Calculated properties

Al5Be4B11O28 in P2; r2SCAN; heat of formation: -2.85 eV/atom
ordered Mg0.75Zn0.25O in Pm-3m; r2SCAN; modulus of elasticity in shear: 119 GPa; E: 290 GPa
LaSrSbTe in P4/mmm; r2SCAN+rVV10; volume per atom: 35.8 A^3/atom
NiAs-type cobalt arsenide; r2SCAN; density ρ: 8.27 g/cm^3; energy relative to the most stable decomposition products: 45 meV atom⁻¹; energy of cohesion: 3.96 eV/atom; N(EF): 0.57 per eV per atom [experiment: CoAs (orthorhombic, Pnma): density 8.22 g/cm³ (298 K)]
LaMgSnSb (lanthanum magnesium tin antimonide) in P4/nmm, (102) facet; PET-MAD; transition-state energy ETS for dissociative adsorption of NH3 (ML force field for both relaxation and energies): -0.45 eV; E_ads(NH3, molecular) (MLIP energies and geometries): -1.25 eV; machine-learned force field (MLFF) energy of side-by-side NH3 dissociation products at MLFF-optimized geometries: -1.78 eV
RbYO2 in R-3m; r2SCAN; density ρ: 5.02 g/cm^3; energy relative to the most stable decomposition products: -115 meV atom⁻¹; energy of cohesion: 5.59 eV/atom
magnesium thioaluminate (MgAl2S4) in R-3m; r2SCAN; magnetic moment: 0.00 Bohr magnetons per atom
Pt3Sn/Pd/Re(0001) surface (T = 150 °C); VASP (RPBE); lowest energy of exchange with the subsurface layer: -0.25 eV; E_ads,CO: -1.20 eV; frequency of the M–CO stretching mode for atop-bound CO: 467 cm⁻¹; vibrational frequency of the C–O stretch of CO on the atop site: 2070 cm⁻¹
SiC: 4H-SiC with 2 Al, 1 C and 1 N added, and 2 Si removed, in charge state −2, structure b8331a; our DFT code (PBEsol); energy change from the start: -4.46 eV
Ag–Ge(110) contact with 3 ML of ZnSe inserted at the interface; our DFT code (LDA); electron injection barrier: 0.831 eV; ideal work of adhesion: 1.22 J m-2; index of interface behavior S: 0.19
TaC/HfO2 (1.2 nm)/SiO2 (0.4 nm) with 1 Ta in the cap plane and 3 C in the oxygen plane; PBEsol; ideal work of adhesion: 8.83 J m-2
copper aluminum ditelluride (CuAlTe2) in Cmmm; HSE06; calculated bandgap: 1.64 eV [experiment: CuAlTe2 (I-42d): band gap 2.18 eV (single crystal, 80 K, absorption edge from transmission and reflection)]
NaAlS2 (sodium aluminum sulfide) in R-3m; r2SCAN; heat of formation: -1.39 eV/atom
AlZr3C2 MAX phase, He_i; r2SCAN; binding energy of a single interstitial He atom: -1.04 eV; excess volume of the cell with one added He atom over the pristine cell: 3.2 Å^3; change in the cell's net magnetic moment due to a single helium interstitial: 0.00 μ_B
YNiIn in P-62m, interstitial H; r2SCAN; binding energy of a single interstitial H atom: 0.84 eV; excess volume of the cell with one added H atom over the pristine cell: 2.0 Å^3; change in the cell's net magnetic moment due to a single hydrogen interstitial: 0.00 μ_B
Zr-Au-Hg compound ZrAu2Hg in Fm-3m, (211) facet; r2SCAN; surface energy σ: 1.21 J m-2